DFT results

Formula & Symmetry & Case & Method & Remark & Result & measured \\
\hline
silicon & - & - & r2SCAN & - & average volume per atom 20.1 Å^3/atom & volume 20.02 Å³/atom (298 K, diffraction) \\
ordered Ga0.5Al0.5N & P3m1, No. 156 & (11-20)-oriented surface, thickness t = 4.7 Å & PBE0@PBE & - & calculated energy gap 3.57 eV & - \\
β-gallium oxide & - & (100)-oriented surface, thickness t = 12.1 Å & HSE06@PBE & - & electron affinity χ 4.75 eV & electron affinity 4 eV (single crystal, (100) face, photoemission spectroscopy) \\
ordered CdS0.5Se0.5 & R-3m, No. 166 & (11-20)-oriented surface, thickness t = 7.9 Å & PBE & - & electron affinity χ 4.93 eV & - \\
ordered Zr0.5Ti0.5H & Pmmm, No. 47 & Mn-on-Ti substitution (Mn_Ti), 1 out of 8 & PBEsol & - & substitutional energy 1.20 eV & - \\
ordered Mg0.75Cd0.25 & - & film, in (111) orientation,, ~8 Å thick, outermost Cd replaced by Ag & LDA & - & average nearest-neighbor distance ⟨dNN⟩ 2.984 Å; separation of the outermost nuclei along the surface normal 5.226 Å; distance from a substituted site to the nearest host atom in the film 2.876 Å & - \\
SnPb3Ge4Si4 & P1 & - & PET-MAD-S 1.6 (machine-learned potential) & - & incompressibility 55 GPa & - \\
MoCoSi & Pnma & - & MACE-MPA-0 (machine-learned potential) & - & lowest zone-center optical phonon frequency (negative if imaginary) 115.0 cm^-1 & - \\
β-GaS & P63/mmc & Cd substituting for Ga, under -2.25% of biaxial strain in the (0001) plane, 1 in 16 & r2SCAN+D3(BJ) & doubtful: it includes the strain energy of another functional's geometry & substitutional energy 1.87 eV & - \\
Bi2 Ge2 Te5 & Cm, No. 8 & - & WC & doubtful: the gap is so narrow that the bands may be inverted & electron effective mass 0.15 m_e & - \\
La1 Ru3 Si2 & P6/mmm, No. 191 & - & r2SCAN & - & near-Fermi-level density of states (DOS, window half-width ≈ 0.4 eV) 0.784 states/eV per atom & - \\
beta-cesium chloride & - & (001)-oriented surface, thickness t = 3.4 Å & PBE & - & electron affinity χ 1.26 eV & - \\
Mo1 Se2 Te2 W1 & Pmn21, No. 31 & two-dimensional structure, 1L nanosheet & r2SCAN+D3(BJ) & doubtful & electron affinity χ 4.54 eV & - \\
Br3 Cl3 Cs2 Ti1 & R3m, No. 160 & (11-20)-oriented surface, thickness t = 7.4 Å & r2SCAN+rVV10 & - & electron affinity χ 4.64 eV & - \\
indium monotelluride & I4/mcm, No. 140 & - & PBEsol & doubtful & polycrystalline shear modulus in the Voigt-Reuss-Hill approximation 17.10 GPa; Hill-averaged Young's modulus 42.55 GPa; elastic modulus C11 43.36 GPa; elastic modulus C12 14.94 GPa; elastic modulus C13 18.66 GPa; elastic modulus C33 63.25 GPa & - \\
Ag1 Br4 Cu3 & P-43m, No. 215 & - & AM05 & - & formation enthalpy -0.23 eV per atom & - \\
Au3 Mg2 & P-3m1, No. 164 & (0001)-oriented surface, thickness t = 16.8 Å & LDA (VWN) & doubtful: it includes the strain energy of another functional's geometry & E_surf 0.83 J/m2 & - \\
Al1 As2 Ga3 N2 & Cmm2, No. 35 & neutral missing Ga atom (v_Ga) (site 2 of 2), 32-atom supercell, referenced to the pure elements & RPBE & doubtful: it includes the strain energy of another functional's geometry & formation energy 0.45 eV & - \\
tetragonal zirconia & - & Ta-on-Zr substitution (Ta_Zr), 25% Ta doping & PBE & - & calculated largest energy gap near the Fermi level 3.776 eV; calculated occupied-unoccupied gap 0.000 eV & undoped ZrO2 (tetragonal, P42/nmc): band gap 5.8 eV \\
ordered Sn0.5Ge0.5 & P63mc, No. 186 & - & LDA & - & average volume per atom 27.7 Å^3/atom & - \\
scandium oxide & P-3m1, No. 164 & (0001)-oriented surface, thickness t = 16.7 Å & PBEsol & - & average nearest-neighbor distance ⟨dNN⟩ 2.102 Å; film thickness (nucleus to nucleus) 15.17 Å; minimum interatomic distance 2.025 Å & - \\
Ga2Al2Sb3As & R3m & (11-20) surface, 4.3 Å film & PET-OMAD-S (machine-learned potential) & - & E_surf 0.50 J/m2 & - \\
palladium silicide & P31m, No. 157 & neutral missing Si atom (v_Si) (site 1 of 2), in the silicon-rich limit, using a cell of 27 atoms & r2SCAN & doubtful: it includes the strain energy of another functional's geometry & formation energy 2.24 eV & - \\
1T-titanium disulfide & - & neutral missing S atom (v_S), 27-atom simulation cell & r2SCAN+D3(BJ) & - & average outward displacement of the defect's nearest neighbors 0.313 Å; largest displacement magnitude among host-lattice atoms 0.313 Å & - \\